First-principles data

tetragonal Au2CdSnTe4 (I-42m) by PET-MAD-S 1.6 (machine-learned potential) => volume 33 Å³ per atom
RuSn2 (I4/mcm), +2% biaxial strain in the (110) plane by BEEF-vdW => volume 21 Å³ per atom [experiment: unstrained RuSn2 (I4/mcm): volume = 19.37 Å³/atom (diffraction)]
cubic Ba2MnTeO6 (Fm-3m), under biaxial strain of -1.5% in the (001) plane by MACE-MPA-0 (machine-learned potential) (remark: not the ground state) => volume 14 Å³ per atom [experiment: unstrained Ba2MnTeO6 (Fm-3m): volume = 13.91 Å³/atom (diffraction)]
cubic Na2PdH6 (Fm-3m) by MS0 => volume 11 Å³ per atom
cubic Pd7Sn (Fm-3m) by SOGGA => volume 15 Å³ per atom
tetragonal TiZn2Sn (P4/mmm) by r2SCAN meta-GGA => volume 17 Å³ per atom
ZrIrCuIn (F-43m) by DFT (PBEsol) => volume 17 Å³ per atom
B3 AlAs by r2SCAN meta-GGA => volume 23 Å³ per atom [experiment: volume = 22.67 Å³/atom (diffraction)]
thortveitite-type Cd2V2O7 by DFT (PBEsol) => volume 14 Å³ per atom [experiment: Cd2V2O7 (P-1): volume = 12.79 Å³/atom (296 K, diffraction)]
tetragonal BaMg4Ga2Al (P4/mmm) by r2SCAN meta-GGA => volume 25 Å³ per atom
tetragonal Cu4SnSb (P4/mmm) by PET-OMat-S (machine-learned potential) => volume 16 Å³ per atom
rhombohedral BaTiO3, under uniaxial strain of -2.4% in the [1-100] direction by PET-OMat-S+D3(BJ) (machine-learned potential) => volume 13 Å³ per atom [experiment: unstrained BaTiO3 (R3m): volume = 12.84 Å³/atom (diffraction)]